First-principles data

PBE+D3(BJ) run on InTe [R3m] finished: lattice constant a = 4.324 angstrom, unit cell dimension c = 26.07 angstrom, density = 5.722 g/cm³, mean nearest-neighbour distance = 2.825 angstrom, average interlayer spacing = 8.690 angstrom; vs observed: InTe (tetragonal, I4/mcm): density 6.29 g/cm³
MACE-MPA-0 (machine-learned potential) run on GeSb2SeTe3 [R3m, no. 160], chlorine on the selenium site, at a (0001) biaxial strain of -1.5% (ordered structure's axes), site fraction 1/4 (remark: doubtful: it includes the strain energy of another functional's geometry) finished: substitutional energy = -0.38 eV
PBEsol run on rutile tin dioxide [P42/mnm, no. 136], (100)-oriented surface, 11.9 Å thick layer finished: VBM depth below vacuum = 8.07 eV; vs observed: SnO2 (P42/mnm): ionisation energy 8.6 eV
PBEsol run on TlYS2 [R-3m], (11-20) surface, 5.9 Å film finished: E_surf = 0.83 J/m2
PBE run on YAl3P4 [Cm, no. 8] finished: atomic volume = 23.3 Å³ per atom
MACE-MPA-0+D3(BJ) (machine-learned potential) run on Mg4SeTe3 [P3m1, no. 156], (11-20)-oriented surface, 9.0 Å thick layer finished: E_surf = 0.45 J/m2
PBE run on diaspore (HAlO2) [Pnma], (010) surface, 7.1 Å film (remark: doubtful: it includes the strain energy of another functional's geometry) finished: E_surf = 1.61 J/m2; vs observed: HAlO2 (boehmite, Cmcm): mean surface energy 0.5 J/m²
PBEsol run on NaPF6 [Fm-3m] finished: atomic volume = 14.9 Å³ per atom; vs observed: volume 13.79 Å³/atom (diffraction)
PBEsol run on orthorhombic tridymite (silica) [C2221, no. 20] (remark: doubtful: it includes the strain energy of another functional's geometry) finished: E_f = -2.77 eV per atom; vs observed: SiO2 (P3221): formation enthalpy -910.6 kJ/mol (298.15 K, CODATA key value)
LDA+U run on hafnium titanate [Pmc21, no. 26], (110)-oriented surface, 10.7 Å thick layer finished: calculated lowest direct bandgap = 3.428 eV
PBEsol run on scandium tantalate [Pc, no. 7], neutral vacant oxygen site (site 2 of 4), 24-atom host supercell, chemical potentials taken from the elemental phases finished: defect formation energy = 6.05 eV
HSE06@PBE run on β-gallium selenide, two-dimensional crystal, 2 ML finished: EA = 3.52 eV; vs observed: GaSe (phase not stated): electron affinity 3.35 eV
PBEsol run on ScGa3O6 [Cm, no. 8] finished: lattice constant a = 11.14 angstrom, lattice parameter b = 3.053 angstrom, unit cell dimension c = 6.467 angstrom
HSE06 run on C [Fd-3m] finished: calculated widest band gap in the vicinity of the Fermi level = 5.365 eV, calculated gap between the highest occupied and lowest unoccupied levels = 5.365 eV; vs observed: band gap 5.3 eV (diamond, 300 K)
LDA run on rhombohedral chromium tribromide, two-dimensional crystal, 2 ML finished: EA = 4.64 eV
PBE run on MgCdZn4O6 [P1, no. 1], neutral interstitial fluorine, 24 atoms per supercell finished: maximum host-atom displacement = 0.213 angstrom
PBEsol run on In2PSb [R-3m, no. 166] finished: lattice constant a = 3.940 angstrom, unit cell dimension c = 21.27 angstrom
SevenNet-0+D3(BJ) (machine-learned potential) run on ZrSnS4 [P2/m, no. 10] finished: E_f = -1.08 eV per atom
r2SCAN run on HfZr3O8 [Amm2, no. 38], neutral hafnium-on-zirconium antisite defect (site 1 of 2), 24 atoms per supercell finished: calculated widest band gap in the vicinity of the Fermi level = 4.712 eV, calculated gap between the highest occupied and lowest unoccupied levels = 4.712 eV
r2SCAN+D3(BJ) run on GaAl4P5 [Cm, no. 8], neutral vacant phosphorus site (site 2 of 5), 30 atoms per supercell finished: largest on-site spin moment = 0.103 μB
PET-OMat-S (machine-learned potential) run on KMo2AgC2 [P-6m2, no. 187] finished: E_f = 0.47 eV per atom
BLYP run on ScTi2N3 [Immm, no. 71] finished: calculated band-gap energy = 0.00 eV
PBE run on Cd2SeTe [P3m1, no. 156] finished: lattice constant a = 4.530 angstrom, unit cell dimension c = 7.413 angstrom, density = 5.436 g/cm³, mean nearest-neighbour distance = 2.731 angstrom, shortest nearest-neighbor distance = 2.684 angstrom
PBEsol run on PdNi2 [P-3m1, no. 164] finished: elastic stiffness c11 = 343.2 GPa, elastic stiffness c12 = 153.3 GPa, elastic stiffness c13 = 132.4 GPa, elastic stiffness c33 = 365.2 GPa, elastic stiffness c44 = 81.65 GPa